First-principles data

According to r²SCAN, Al2SiO5 in Pnnm has a volume of 10.7 Å3/atom. In the lab, Al2SiO5 (Pnnm) shows a volume of 10.71 Å³/atom (295 K, diffraction).
At the GGA-PBEsol level, Cr3Si4 in I4/mmm shows a volume of 11.6 Å3/atom.
At the GGA-PBEsol level, NdSbZr in I4/mmm shows a volume of 25.9 Å3/atom.
At the r²SCAN level, In3Te2 in R-3m shows a volume of 30.9 Å3/atom.
At the r2SCAN+rVV10 level, Ag8Hg3ReSe16Sn4 in P1 shows a volume of 27.0 Å3/atom.
According to vdW-DF-cx, NdOPb in P4/nmm has a volume of 22.4 Å3/atom.
At the r2SCAN+rVV10 level, CsGdTe3Zn in Cmcm shows a volume of 36.1 Å3/atom. As measured, it has a volume of 35.98 Å³/atom (153 K, diffraction).
According to r2SCAN+rVV10, HfSe in P-6m2 has a volume of 19.1 Å3/atom.
At the r2SCAN+rVV10 level, CdIn2Se4 in I-42m shows a volume of 28.4 Å3/atom.
According to r²SCAN, RbZnBr3 in P21 has a volume of 38.3 Å3/atom.
At the r²SCAN level, B2MgO6Sr2 in C2/m shows a volume of 11.3 Å3/atom. When it is measured, the volume is 11.35 Å³/atom (113 K, diffraction).
According to HSE, HgMg4S5 in I-4 has a volume of 23.3 Å3/atom.
According to r2SCAN+rVV10, HoSb in Fm-3m (non-spin-polarized) has a volume of 28.8 Å3/atom. In experiments on HoSb (Fm-3m), the volume is 28.79 Å³/atom (diffraction).
At the r²SCAN level, Ba2BiScO6 in Fm-3m shows a volume of 14.7 Å3/atom.
According to r²SCAN, beta-B2HfO5 has a volume of 8.5 Å3/atom.
At the r2SCAN+rVV10 level, Ag2CdGeSe4 in I-4 shows a volume of 26.1 Å3/atom.